DFT results

According to DFT (PBE), CaPtCdSn (Amm2) (-3% biaxial strain in the (010) plane) (remark: doubtful: the k-mesh, or the interpolation on it, may be too coarse) has a DOS near E_F (about ±0.2 eV) of 0.315 states/eV per atom. At the optB88-vdW level, CaCdSn₂ (P4/mmm) shows a DOS near E_F (about ±0.2 eV) of 0.445 states/eV per atom. At the DFT (PBE) level, Pd₃Ga₂Sb₂ (C2/m) shows a DOS near E_F (about ±0.2 eV) of 0.402 states/eV per atom. At the DFT-LDA level, Cd2SeTe (R-3m) (on the lattice of Sn2SeTe) shows a DOS near E_F (about ±0.2 eV) of 0.414 states/eV per atom and a ⟨v_F⟩ of 3.881 10⁵ m/s. At the MS2 level, Nb₂Cd₃Bi₄ (P-43m) shows a DOS near E_F (about ±0.2 eV) of 0.802 states/eV per atom. At the DFT (PBE) level, Pd₃Cu₃Sn₂ (R-3m) (at 4 gigapascals) shows a DOS near E_F (about ±0.2 eV) of 0.309 states/eV per atom. At the r²SCAN+rVV10 level, V2OTeI2 (P4mm) (at 8 GPa) shows a DOS near E_F (about ±0.2 eV) of 0.575 states/eV per atom. According to r2SCAN meta-GGA, CdSnSbBi (Pmm2) has a DOS near E_F (about ±0.2 eV) of 0.436 states/eV per atom and a ⟨v_F⟩ of 7.075 10⁵ m/s. At the optB88-vdW level, Cu4As2Se (P-6m2) shows a DOS near E_F (about ±0.2 eV) of 0.669 states/eV per atom. At the DFT (PBEsol) level, Pb2TiTaO6 (P4/mmm) (at 12 GPa) shows a DOS near E_F (about ±0.2 eV) of 0.259 states/eV per atom. At the LAK level, SbFeO₃ (R3m) (uniaxial strain ∥ [1-100]: +4.5%) shows a DOS near E_F (about ±0.2 eV) of 0.123 states/eV per atom, a spin polarisation near the Fermi level of -35.86 % and a largest on-site spin moment of 4.201 Bohr magnetons. At the DFT (PBEsol) level, Ti₂Mo₂C₃ (R3m) (+2% (0001) biaxial strain, out-of-plane dimension fixed) shows a DOS near E_F (about ±0.2 eV) of 0.596 states/eV per atom, an energy difference ΔE with respect to the unstrained lattice of 16.36 meV/atom and a mean biaxial stress (tension positive) of 11.29 GPa. At the DFT (PBEsol) level, MgCuZn₂ (Fm-3m) shows a DOS near E_F (about ±0.2 eV) of 0.232 states/eV per atom and a ⟨v_F⟩ of 12.37 10⁵ m/s. At the LAK level, GeAs₂S₂Te₂ (I-4m2) shows a DOS near E_F (about ±0.2 eV) of 0.322 states/eV per atom. At the revPBE level, ordered Ti₂Ga₀.₅Al₀.₅C (P-6m2) shows a DOS near E_F (about ±0.2 eV) of 0.339 states/eV per atom. At the r2SCAN meta-GGA level, Ta₃W₄Ag (Pm) shows a DOS near E_F (about ±0.2 eV) of 0.684 states/eV per atom. At the DFT (PBEsol) level, LiVNBr (P-6m2) shows a DOS near E_F (about ±0.2 eV) of 0.457 states/eV per atom, a spin polarisation near the Fermi level of -9.54 % and a largest on-site spin moment of 0.745 Bohr magnetons. At the DFT-LDA level, Pb₂ZrNbO₆ (P4/mmm) shows a DOS near E_F (about ±0.2 eV) of 0.373 states/eV per atom. According to DFT (PBE), NdAlSi (I4₁md) (+3% (001) biaxial strain, out-of-plane dimension fixed) has a DOS near E_F (about ±0.2 eV) of 1.440 states/eV per atom, a spin polarisation near the Fermi level of 76.80 %, a largest on-site spin moment of 3.083 Bohr magnetons, an energy difference ΔE with respect to the unstrained lattice of 17.86 meV/atom and a mean biaxial stress (tension positive) of 3.983 GPa. At the DFT (PBEsol) level, TaCd₃ (Pm-3m) shows a DOS near E_F (about ±0.2 eV) of 0.350 states/eV per atom, a ⟨v_F⟩ of 5.529 10⁵ m/s, a VRH shear modulus G of 56.34 GPa, a Hill-averaged Young's modulus of 146.2 GPa, a second-order elastic constant C11 of 172.0 GPa and a second-order elastic constant C12 of 94.96 GPa. At the DFT-LDA level, Cs2CuBiBr6 (P4/mmm) (remark: doubtful) shows a DOS near E_F (about ±0.2 eV) of 0.172 states/eV per atom. At the PW91 level, PdO2 (P42/mnm) (at 2 GPa) shows a DOS near E_F (about ±0.2 eV) of 0.854 states/eV per atom. According to PBE+U, Be₃CuO₄ (Amm2) has a DOS near E_F (about ±0.2 eV) of 0.099 states/eV per atom, a spin polarisation near the Fermi level of -77.96 % and a largest on-site spin moment of 0.609 Bohr magnetons. At the optB86b-vdW level, CrB-type tungsten monoboride shows a DOS near E_F (about ±0.2 eV) of 0.396 states/eV per atom and a ⟨v_F⟩ of 6.657 10⁵ m/s. According to DFT (PBE), cubic Laves phase NbCr₂ has a DOS near E_F (about ±0.2 eV) of 1.109 states/eV per atom. At the DFT (PBE) level, fcc cobalt shows a DOS near E_F (about ±0.2 eV) of 1.191 states/eV per atom, a ⟨v_F⟩ of 3.681 10⁵ m/s, a spin polarisation near the Fermi level of -74.42 %, a VRH shear modulus G of 98.87 GPa, a Hill-averaged Young's modulus of 255.5 GPa and a second-order elastic constant C11 of 283.1 GPa. In the lab, it shows a Young's modulus of 199.7 GPa (β (fcc), 298 K) and a C11 of 225 GPa (298 K). In the lab, Co (P63/mmc) shows a shear modulus of 76.532 GPa. At the LDA (VWN) level, Sr2Zr2Se3Te3 (Amm2) shows a DOS near E_F (about ±0.2 eV) of 0.210 states/eV per atom. According to DFT (PBEsol), NbMoN₂ (P3m1) (at 12 gigapascals) has a DOS near E_F (about ±0.2 eV) of 0.616 states/eV per atom and a ⟨v_F⟩ of 3.043 10⁵ m/s. According to r2SCAN meta-GGA, nickel antimonide (NiSb) (F-43m) has a DOS near E_F (about ±0.2 eV) of 0.792 states/eV per atom, a ⟨v_F⟩ of 7.206 10⁵ m/s and a ΔE relative to P63/mmc of 471.9 meV/atom. According to DFT (PBEsol), Al₂Pt (P4/mmm) has a DOS near E_F (about ±0.2 eV) of 0.415 states/eV per atom and a ⟨v_F⟩ of 8.023 10⁵ m/s. At the DFT (PBE) level, WNi2Cu (Fm-3m) shows a DOS near E_F (about ±0.2 eV) of 0.901 states/eV per atom and a ⟨v_F⟩ of 2.409 10⁵ m/s. At the r2SCAN meta-GGA level, ZrPtP₂Cl₂ (P2/m) shows a DOS near E_F (about ±0.2 eV) of 0.246 states/eV per atom.